First-principles data

1. CaLaSn2(110) slab [#38]: r2SCAN meta-GGA surface energy 0.65 J/m²
2. Ca(N3)2 (calcium azide) [#70]: r2SCAN with independent particles and HSE06's gap, at 589 nm birefringence at 589 nm, if that lies below the direct gap 0.724, refractive index at 589 nm, if that lies below the direct gap 1.95
3. 2H-zinc(II) selenide(10-10) slab: r2SCAN+rVV10 ionization energy 5.93 eV; vs observed: ZnSe (phase not stated): ionisation energy 6.82 eV (photothreshold)
4. LiNiAsO4(001) slab [#74]: r2SCAN+U ionization energy 7.49 eV
5. ZrSi2O6 [#15]: r2SCAN with the gap of HSE06, with independent particles highest principal long-wave refractive index 1.70, energy of the single oscillator that stands for its dispersion 11.2 eV
6. chalcopyrite zinc silicon arsenide: Boltzmann equation in the hybrid HSE06 share of the lattice thermal conductivity that is tunnelling between modes at 300 K by the Boltzmann equation in HSE06 0.75 %, ratio of the best direction's lattice thermal conductivity to the worst's at 300 K by the Boltzmann equation in HSE06 1.02, lattice thermal conductivity in its worst direction at 300 K by the Boltzmann equation in HSE06 20.75 W/(m K), mean width of the phonons, as a share of their frequency, at 300 K by the Boltzmann equation in HSE06 0.48 %, mean lattice thermal conductivity at 300 K by the Boltzmann equation in HSE06 21.09 W/(m K), mean lattice thermal conductivity in HSE06 at 300 K in grains of 20 nm 3.6 W/(m K); vs observed: thermal conductivity 14 W/(m K) (300 K)
7. ZnAlSbTe [#160]: DD-RSH-CAM with spin-orbit coupling computed excess of the least direct gap over the band gap by DD-RSH-CAM 0.00 eV
8. GaCrO3(110) slab [#15]: r2SCAN+U surface energy 1.39 J/m²
9. LiMnFeO4 [#74]: HSE06 hybrid DFT computed least direct gap 3.09 eV
10. GaAlN2 [Pmc21]: G₀W₀@r2SCAN (with r2SCAN's spin-orbit coupling added) computed least direct gap by G0W0 with spin-orbit coupling 4.86 eV, computed excess of the least direct gap over the band gap by G0W0 with spin-orbit coupling 0.00 eV
11. Ba3NbO6 [#1]: r2SCAN+rVV10 (remark: without LO-TO splitting) highest zone-center phonon 733 cm⁻¹
12. CsDyCdTe3 [Cmcm]: r2SCAN+rVV10 (remark: 4f moments left out) magnetic moment 0.00 μB per atom
13. AgHgSeF [#51]: an optimally tuned hybrid with spin-orbit coupling computed band gap 1.49 eV
14. Zr2P3S [#99]: r2SCAN meta-GGA density 5.01 g/cm³, energy above competing phases 37 meV/atom, cohesive energy 5.32 eV/atom, states at Fermi level 0.18 per eV per atom
15. SrLu2O4 (strontium lutetium oxide) [#62], temperature: 300: r2SCAN meta-GGA lattice thermal conductivity along c at 300 K by the Boltzmann equation in r2SCAN 3.86 W/(m K)
16. CuBeGaSe3 [I-42d], temperature: 600, bands: hse06, carriers: electrons, doping: 19: AMSET without the carriers' screening of phonons (r2SCAN's bands fitted to HSE06's, with spin-orbit coupling) Seebeck coefficient with 10¹⁹ electrons per cm³ at 600 K by AMSET -186 μV/K, peak power factor with electrons at 600 K by AMSET 5.5 μW/(cm K²), peak power factor with electrons at 600 K by AMSET along the best axis 6.5 μW/(cm K²), ratio of the best axis's peak power factor with electrons at 600 K by AMSET to the worst axis's at that doping 1.9, peak figure of merit with electrons at 600 K for an assumed lattice 0.28
17. Zn2AlO2N [#29]: r2SCAN meta-GGA volume 11.3 Å³ per atom
18. TiMn [#221]: r2SCAN, with independent particles film's extinction coefficient k at 193 nm 2.24, film's refractive index n at 193 nm 0.69, thickness for an optical density of 3 at 193 nm 51 nm
19. Cu2GaBS4 [#82], temperature: 600, bands: hse06, carriers: holes, doping: 19: AMSET without the carriers' screening of phonons (r2SCAN's bands fitted to HSE06's, with spin-orbit coupling) Seebeck coefficient with 10¹⁹ holes per cm³ at 600 K by AMSET 513 μV/K, peak power factor with holes at 600 K by AMSET 24.0 μW/(cm K²), peak power factor with holes at 600 K by AMSET along the best axis 24.3 μW/(cm K²), ratio of the best axis's peak power factor with holes at 600 K by AMSET to the worst axis's at that doping 1.0, peak figure of merit with holes at 600 K for an assumed lattice 0.83
20. BaSrLuBiO6 [Pc]: r2SCAN meta-GGA electronic permittivity by r2SCAN 4.51
21. Na2WO4 (disodium tungstate) [#227], gap: HSE06, wavelength: 589, thickness: 500: r2SCAN meta-GGA computed Kane energy of the transition across the least direct gap 1.24 eV
22. In2SnTe [I-42d]: r2SCAN meta-GGA electron mass in the lightest direction 0.03 mₑ, electron mass in the heaviest direction 0.03 mₑ, electrons' distance to the next band at their edge 1.31 eV, electrons' least distance to the next band, among the states near their edge 1.22 eV, distance from the electrons' edge to the other spin's 0.00 eV, hole mass in the lightest direction 0.45 mₑ
23. BiAl(BO3)2(001) slab [#5]: r2SCAN meta-GGA surface energy 0.93 J/m²
24. Ti2ReHg [#123]: the Boltzmann equation for a metal (on r2SCAN's electron-phonon coupling, with PBEsol's spin-orbit correction) mean free path of electrons at 300 K in r2SCAN, with any correction for spin-orbit coupling 4.4 nm, phonon-limited resistivity at 300 K 32.88 μΩ cm, resistivity at 300 K of a square wire 8 nm wide in r2SCAN, with any correction for spin-orbit coupling 42.5 μΩ cm, Drude lifetime of the electrons at 300 K in r2SCAN, with any correction for spin-orbit coupling 10.9 fs, ratio of the highest to the lowest resistivity by direction in r2SCAN, with any correction for spin-orbit coupling 1.09, phonon-limited resistivity at 300 K along the best direction in r2SCAN, with any correction for spin-orbit coupling 31.95 μΩ cm